Simulation summary

Compound, Space group, Case, Functional, Remark, Highest Γ-point phonon frequency [cm⁻¹], experiment
orthorhombic Hg4Se3S, #38, pressure: 2 GPa, MACE-MPA-0 (machine-learned potential), without LO-TO splitting, 230, -
rhombohedral K4SeTe, #166, -, PET-OMat-S (machine-learned potential), without LO-TO splitting, 122, -
monoclinic AlAuS2, #15, -, PET-OMat-S (machine-learned potential), without LO-TO splitting, 433, -
CuAu-type copper indium sulfide, -, under biaxial strain of +2% in the (100) plane, BEEF-vdW, without LO-TO splitting, 271, unstrained CuInS2 (I-42d): highest zone-centre phonon 328 cm⁻¹ (infrared spectroscopy)
monoclinic Zn2Mg2S3Se, #6, "uniaxial [010] strain of +1.6%, laterally clamped", DFT (r2SCAN), without LO-TO splitting, 348, -
RbGaH4, F-43m, "+1% biaxial strain in the (111) plane, other dimensions held", DFT (r2SCAN), without LO-TO splitting, 1864, -
monoclinic Pb4SSe2Te, #10, under biaxial strain of +0.8% in the (001) plane, PET-OMat-S (machine-learned potential), without LO-TO splitting, 154, -
rhombohedral Ga5P4Sb, #160, pressure: 4.5 GPa, SG4, without LO-TO splitting, 394, -
tetragonal W3Si4, #139, -, PET-OMat-S (machine-learned potential), without LO-TO splitting, 413, -
wurtzite ZnS, P63mc, +2.25% shear strain between [1-100] and [0001], DFT (LDA), without LO-TO splitting, 351, "unstrained ZnS (F-43m): highest zone-centre phonon 277.5 cm⁻¹ (16 K, Raman scattering)"
monoclinic BiSbGeO5, #8, -, DFT (r2SCAN), without LO-TO splitting, 896, -
rhombohedral Au2InSb, #166, uniaxial strain ∥ [1-100]: +2.4%, DFT-PBEsol, without LO-TO splitting, 133, -
pyrite-type magnesium peroxide, -, -, DFT (r2SCAN), without LO-TO splitting, 910, -
trigonal SnLiRbCl6, #149, pressure: 1 GPa, r2SCAN+D3(BJ), without LO-TO splitting, 334, -
La3In2, Immm, -1.2% biaxial strain in the (010) plane, PET-OMAD-S (machine-learned potential), without LO-TO splitting, 155, -
cubic inverse perovskite Sr3GeO, -, -, DFT-PBEsol, without LO-TO splitting, 278, -